First-principles data

formula  space group  system  method  remark  result  experiment
Ti3AlC  No. 221  -  HSE06 hybrid DFT  -  N(E) within ~0.4 eV of E_F 0.456 states/eV per atom  -
NbMo2ReS8  No. 25  N on the S site (N_S) (next to 1 Mo and 2 Nb), 1/16 substitution  r²SCAN+D3(BJ)  -  cell parameter a 3.217 Å; lattice parameter b 11.99 Å; lattice constant c 5.533 Å; average distance from the dopant site to its 3 nearest neighbors 1.991 Å; change in average atomic volume -0.676 %  -
Sc2MoSi2  No. 127  Ta on the Sc site (Ta_Sc), 1/12 substitution  DFT-LDA  -  N(E) within ~0.4 eV of E_F 0.604 states/eV per atom  -
Ga7Te10  No. 155  Sb on the Te site (Sb_Te) (site 1 of 5), 1/20 substitution  rev-vdW-DF2  -  theoretical largest gap near E_F 0.891 eV; theoretical gap between the highest occupied and lowest unoccupied levels 0.000 eV  -
Ti2In3  No. 83  -  HSEsol  -  theoretical energy gap 0.00 eV  -
Cs2TeI4  I4/mmm  (101) surface, 6.4 Å film  DFT (PBEsol)  -  electron affinity 3.28 eV  -
Ti4SiBi2  -  (101) slab, thickness ≈ 9 Å, indices referred to the ordered cell, Hf substituted for the outermost Ti  HSE06 hybrid DFT  -  theoretical energy gap 0.00 eV  -
ZrSnS4  No. 15  2D sheet, 2 layers thick  r²SCAN+D3(BJ)  doubtful  orientationally averaged effective hole mass (harmonic average) 0.703 m₀  -
Cu3Au-type PtNi3  -  Sb on the Pt site (Sb_Pt), 1/8 substitution  DFT (PBEsol)  -  N(E) within ~0.4 eV of E_F 1.537 states/eV per atom; spin polarization near E_F -43.74 %; net magnetic moment of the simulation cell (spin only) 15.22 μ_B; maximum local spin moment 0.629 μ_B  -
(110) Ti3Cu surface  No. 123  t_film = 6.1 Å  r2SCAN meta-GGA  -  mean nearest-neighbour (NN) spacing 2.639 Å; film thickness t from the outermost nuclear positions 4.003 Å; shortest interatomic distance 2.550 Å  -
Mg3RhPt2In3  No. 157  neutral Mg-on-In antisite (Mg_In), 54-site supercell  SCAN+rVV10  -  N(E) within ~0.4 eV of E_F 0.404 states/eV per atom  -
rock salt strontium sulfide  No. 225  neutral interstitial H atom (H_i), 32-site supercell  MS0  -  net magnetic moment of the simulation cell (spin only) 1 μ_B; maximum local spin moment 0.232 μ_B  -
Eu2OI2  Ibam  -  DFT (PBEsol)  -  cell parameter a 7.309 Å; lattice parameter b 12.52 Å; lattice constant c 6.253 Å  a = 7.428, b = 13.071, c = 6.489 Å (single crystal, single-crystal diffraction, on the paper's own axes)
Nb2Mo2S7Se  No. 6  neutral vacancy on the S sublattice (V_S) (site 6 of 7), 24-site supercell  HSE06+D3(BJ)  -  N(E) within ~0.4 eV of E_F 0.302 states/eV per atom  -
Cd2SnO4  Pbam  neutral Al interstitial, 28-atom cell, from the pure elements  vdW-DF3-opt2  doubtful: it includes the strain energy of another functional's geometry  ΔE_f 0.64 eV  -
Sc5Rh6Ga  No. 71  -  HSE06 hybrid DFT  -  N(E) within ~0.4 eV of E_F 0.211 states/eV per atom  -